[MACE-MPA-0 (machine-learned potential)] Pd2V3 (I4/mmm): mean atomic volume = 14.2 Å^3/atom
[AM05] Sb6WO12 (R-3): mean atomic volume = 15.9 Å^3/atom
[MACE-MPA-0 (machine-learned potential)] ScKTe2 (P63/mmc): mean atomic volume = 33.2 Å^3/atom
[r2SCAN] Sn2Cs2PSb (P3m1): mean atomic volume = 37.9 Å^3/atom
[PBEsol] CaF2 (Pnnm): mean atomic volume = 15.7 Å^3/atom [experiment: CaF2 (Fm-3m): volume = 13.59 Å³/atom (diffraction)]
[LDA] Al5As2Sb3 (Imm2): mean atomic volume = 25.8 Å^3/atom
[MACE-MPA-0 (machine-learned potential)] Sn7InNi4 (P-43m): mean atomic volume = 20.7 Å^3/atom
[AM05+SOC] Heusler InNi2Sc: mean atomic volume = 14.8 Å^3/atom
[HSE06] ZnCa (Cmcm): mean atomic volume = 27.2 Å^3/atom
[HSE12s] AlSc2N (P63/mmc): mean atomic volume = 16.0 Å^3/atom
[MS-B86bl] BaSrLuAsO6 (F-43m): mean atomic volume = 13.5 Å^3/atom
[HSE06] SrSnO2 (Pmmn): mean atomic volume = 21.5 Å^3/atom
[Stillinger-Weber (force field)] CdHgTe2 (I-42d): mean atomic volume = 33.8 Å^3/atom
[MS1] Ti3ZrHf2N6 (C2/m), uniaxially strained by +1.6% along [100]: mean atomic volume = 10.7 Å^3/atom
[LDA] SrAg2Te2 (I4/mmm): mean atomic volume = 25.8 Å^3/atom
[PET-OMat-S (machine-learned potential)] HgCd2MgS4 (I-42m), +0.5% (001) biaxial strain: mean atomic volume = 25.6 Å^3/atom
[MACE-MPA-0 (machine-learned potential)] CuPtBa2Sb2 (Amm2): mean atomic volume = 29.8 Å^3/atom
[non-SCC DFTB (tight binding)] Si5C3 (I-42m), uniaxially strained by -1.5% along [001]: mean atomic volume = 14.1 Å^3/atom
[PBEsol] AlHgIrTi (F-43m): mean atomic volume = 15.8 Å^3/atom
[PET-MAD-S 1.6 (machine-learned potential)] CsBrI2 (R-3m): mean atomic volume = 46.3 Å^3/atom
[PET-MAD-S 1.6 (machine-learned potential)] Cu3Mg2Sb (P-3m1): mean atomic volume = 15.9 Å^3/atom
[r2SCAN] Ga2Ru3W (P4/mmm): mean atomic volume = 13.9 Å^3/atom
[PBEsol] InPdPtSc (F-43m), -1.2% (111) biaxial strain: mean atomic volume = 16.9 Å^3/atom
[N12] ZnPt2Y (P4/mmm): mean atomic volume = 17.2 Å^3/atom
[HSE06] Zn4Mg2Se5Te (P3m1): mean atomic volume = 25.2 Å^3/atom
[r2SCAN] SnNbSc (P4/nmm): mean atomic volume = 21.6 Å^3/atom
[WC] Pd2Ga3 (P-3m1): mean atomic volume = 16.2 Å^3/atom
[r2SCAN+rVV10] AgNiSb2 (P-3m1): mean atomic volume = 20.2 Å^3/atom
[SevenNet-0 (machine-learned potential)] Ta4Al (I4/m) (remark: doubtful: it relaxed to a cell whose proportions differ from the given one's by over 8%): mean atomic volume = 17.8 Å^3/atom
[LDA] Bi3SbS4Br4 (P1), +1.2% biaxial strain in the (100) plane: mean atomic volume = 26.3 Å^3/atom
[AM05] RhLaF6 (R-3) (remark: doubtful: it relaxed to a cell whose proportions differ from the given one's by over 8%): mean atomic volume = 15.2 Å^3/atom
[LDA] NbTaCSe2 (C2/m): mean atomic volume = 16.6 Å^3/atom